First-principles data

Crystal, Space group, System, Theory, Remark, Result, experimental value
Hf1 Si8 Ta1 Ti2, No. 6, "Mg_Ti center (site 2 of 2), 1/4 substitution", optB88-vdW, doubtful: it includes the strain energy of another functional's geometry, ΔE_sub 2.68 eV, -
Al1 Lu3 O6, No. 8, -, MACE-MPA-0 (machine-learned potential), -, Debye temperature ΘD from the average sound velocity 343.1 K, -
hexagonal indium(III) nitride(11-20) slab, -, 7.1 Å slab, r2SCAN+D3(BJ), doubtful: it includes the strain energy of another functional's geometry, surface energy σ 1.67 J/m², -
C1 In2 Te1, No. 160, -, DFT-PBEsol, -, average volume per atom 24.4 Å3/atom, -
Cu1 Y1, No. 221, "Cu_Y^0 center, supercell size: 32 atoms", DFT-PBEsol, -, electronic density of states near the Fermi level (within about 0.4 eV) 0.707 states/eV per atom, -
Heusler NbRu2Al, -, -, DFT-PBE, -, a 6.183 Å, "a = 6.15 Å (295 K, powder X-ray diffraction)"
GaVC2, P3m1, "Hg substituting for Ga (4-fold site), 1 in 8", DFT (LDA), -, electronic density of states near the Fermi level (within about 0.4 eV) 0.397 states/eV per atom, -
Al3 As6 Ga2 In1, No. 156, -, PET-MAD-S 1.6+D3(BJ) (machine-learned potential), -, average volume per atom 23.4 Å3/atom, -
lithium selenogallate (LiGaSe2), No. 160, -, PET-OMAD-S+D3(BJ) (machine-learned potential), -, average volume per atom 21.8 Å3/atom, LiGaSe2 (Pna21): volume = 22.98 Å³/atom (diffraction)
β-gallium(II) selenide, No. 194, "free-standing 2D crystal, 2-layer", DFT (LDA), -, theoretical smallest direct gap 1.373 eV, "bulk GaSe (P63/mmc): smallest direct gap = 1.97 eV (powder, diffuse reflectance)"
PbSnO2, -, sheet, BLYP, doubtful, electron affinity χ 1.20 eV, -
ZrTiSi2, -, "(100) film, about 8 Å thick (on the ordered crystal's own axes)", DFT-r2SCAN, -, electronic density of states near the Fermi level (within about 0.2 eV) 0.505 states/eV per atom, -
tin ditelluride (SnTe2), No. 141, "V_Te^0 center, 24-atom cell, Sn-rich growth conditions", DFT (LDA), doubtful: it includes the strain energy of another functional's geometry, defect formation energy 0.02 eV, -
fluorite-type cobalt disilicide(111) slab, No. 225, 12.3 Å slab, DFT-r2SCAN, -, electronic density of states near the Fermi level (within about 0.2 eV) 0.494 states/eV per atom, -
body-centered cubic tantalum metal, -, "Nb_Ta center, 1/32 substitution", DFT-r2SCAN, -, electronic density of states near the Fermi level (within about 0.4 eV) 1.292 states/eV per atom, -
ordered Hf0.5Zr0.5S2, No. 12, "free-standing 2D crystal, 2-layer", HSE06@PBE, -, electron affinity χ 4.82 eV, -